Formula; Symmetry; Case; Method; Remark; Result; measured
orthorhombic ordered Sn₀.₂₅Si₀.₇₅; No. 44; +1.6% strain along the [001] axis, no transverse cell relaxation; HSE06; -; lowest optical-branch frequency at the BZ center (negative for an imaginary mode) 52.39 cm-1; -
cubic RbKNaSb; No. 216; -; MACE-MPA-0 (machine-learned potential); -; volume 34.5 Å^3/atom; -
tetragonal ScZr₂Mg; No. 119; -; PBEsol; -; "direction-averaged ρλ 13.66 10⁻¹⁶ Ω m²; in-plane ρλ product 12.23 10⁻¹⁶ Ω m²; out-of-plane (c-axis) ρλ product 17.83 10⁻¹⁶ Ω m²; VRH Poisson's ratio 0.281; longitudinal sound velocity vl (polycrystalline) 5.086 km s⁻¹; vt (polycrystal) 2.805 km s⁻¹"; -
tetragonal HfZnBi; No. 139; in the TiZnBi lattice; PET-OMat-S (machine-learned potential); -; lowest optical-branch frequency at the BZ center (negative for an imaginary mode) 62.37 cm-1; -
tetragonal Ta₄FeCo; No. 97; under +4.5% shear between [110] and [001]; SevenNet-0 (machine-learned potential); -; "elastic strain energy 4.453 meV atom⁻¹; τ_shear 2.046 GPa"; -
BaZn2Al; R-3m; -; PBEsol; without LO-TO splitting; highest phonon wavenumber at q = 0 (without LO–TO splitting) 286 cm-1; -
hexagonal ordered Ti₂CS₀.₅Se₀.₅; No. 187; -; HSE06; -; calculated energy band gap 0.00 eV; -
BaHfAu2Ga2; Amm2; -; optB88-vdW; -; D(E) averaged from about 0.4 eV below to about 0.4 eV above EF 0.460 states/eV per atom; -
Zr3TaC2N2; R-3m; +3% biaxial strain in the (0001) plane, other dimensions held; r2SCAN; -; "D(E) averaged from about 0.2 eV below to about 0.2 eV above EF 0.310 states/eV per atom; elastic strain energy 40.61 meV atom⁻¹; mean in-plane stress σ∥ (positive = tensile) 16.89 GPa"; -
triclinic MgBi₄O₈; No. 2; (001) plane strained biaxially by +2%; r2SCAN; -; lowest optical-branch frequency at the BZ center (negative for an imaginary mode) 43.43 cm-1; -
defect chalcopyrite CdIn₂Te₄; -; under 1 GPa pressure; PBEsol; without LO-TO splitting; highest phonon wavenumber at q = 0 (without LO–TO splitting) 180 cm-1; CdIn2Te4 (I-42m) at ambient pressure: highest zone-centre phonon 169 cm⁻¹ (infrared reflectivity)
Sr2Mg2HfScPt4; C222; -; r2SCAN; -; formation energy from the elements -0.94 eV/atom; -